First-principles data

Hf2ZrTiO8 (P2/m, #10) by DFT-PBEsol => volume 11.9 Å³/atom
CuAl3 (P4/mmm, #123) by EAM (force field) => volume 15.5 Å³/atom
Lu2InGaO6 (P-6m2, #187) by DFT-PBEsol => volume 12.9 Å³/atom
NaLi2Sc3N3Cl3 (Cm, #8), biaxially strained by +1.2% in the (010) plane by PET-OMat-S (machine-learned potential) => volume 15.6 Å³/atom
fluorite-type Al2Cu (Fm-3m, #225) by EAM (force field) => volume 17.0 Å³/atom [lab value: Al2Cu (I4/mcm): volume = 14.96 Å³/atom (diffraction)]
rhombohedral BiFeO3 by DFT-PBEsol => volume 12.1 Å³/atom [lab value: volume = 12.40 Å³/atom (10 K, diffraction)]
Mg2GeSiN4 (I-4, #82), at 10 gigapascals by DFT-PBEsol => volume 10.6 Å³/atom
hcp Ir (P63/mmc), at 20 GPa by PET-OMat-S (machine-learned potential) => volume 13.8 Å³/atom [lab value: Ir (Fm-3m) at ambient pressure: volume = 14.15 Å³/atom (diffraction)]
InAlB2N4 (Pm, #6), biaxially strained by +2% in the (010) plane by PET-OMat-S (machine-learned potential) => volume 10.8 Å³/atom
ScGa2In3N6 (C2/m), +1% uniaxial strain along [001] by DFT-PBEsol => volume 11.4 Å³/atom
Co4InP (P-6m2, #187) by DFT-PBE => volume 12.3 Å³/atom
In4BP3Sb2 (R3m, #160) by PET-MAD-S 1.6 (machine-learned potential) => volume 26.3 Å³/atom